Computed values

When zinc-blende CdTe [F-43m] (+1% biaxial strain in the (001) plane) is calculated with PET-OMat-S+D3(BJ) (machine-learned potential), the volume is 34.9 Å³ per atom. In the lab, unstrained CdTe (F-43m) shows a volume of 34.01 Å³/atom (diffraction).

We ran DFT (LDA) on elpasolite Cs2NaInF6 and found that its volume is 16.2 Å³ per atom. In the lab, it shows a volume of 17.65 Å³/atom (diffraction).

When zinc-blende BeS is calculated with DFT (PBEsol), the volume is 14.2 Å³ per atom.

We ran DFT (PBE) on hexagonal close-packed Mg (at 8 GPa) and found that its volume is 19.5 Å³ per atom. Experiment gives Mg (P63/mmc) at ambient pressure a volume of 23.79 Å³/atom (diffraction).

We ran DFT (PBE) on bcc Ba and found that its volume is 63.7 Å³ per atom. Experiment gives Ba (Im-3m) a volume of 63.44 Å³/atom (300 K, diffraction).

We ran DFT (PBEsol) on AlRh [R-3m] and found that its volume is 13.1 Å³ per atom.

We ran Stillinger-Weber (force field) on zinc-blende ZnS [F-43m] (+2% biaxial strain in the (001) plane) and found that its volume is 20.0 Å³ per atom. Measurements on unstrained ZnS (F-43m) find a volume of 19.09 Å³/atom (diffraction).

We ran PET-OMAD-S (machine-learned potential) on rock-salt AgBr [Fm-3m] (at 2 GPa) and found that its volume is 22.0 Å³ per atom. In experiments on AgBr (Fm-3m) at ambient pressure, the volume is 24.07 Å³/atom (diffraction).

When anti-NiAs-type NbN is calculated with PET-MAD-S 1.6 (machine-learned potential), the volume is 10.7 Å³ per atom. When it is measured, the volume is 10.55 Å³/atom (diffraction).

When L12 LaPd3 [Pm-3m] is calculated with AM05, the volume is 17.8 Å³ per atom. Measurements on it find a volume of 18.89 Å³/atom (diffraction).

We ran GFN1-xTB (tight binding) on ordered In0.5Ga0.5N [R3m] (-0.5% uniaxial strain along [0001]) and found that its volume is 14.9 Å³ per atom.

We ran DFT (PBEsol) on hexagonal NiSb and found that its volume is 16.8 Å³ per atom. Experiment gives it a volume of 17.28 Å³/atom (diffraction).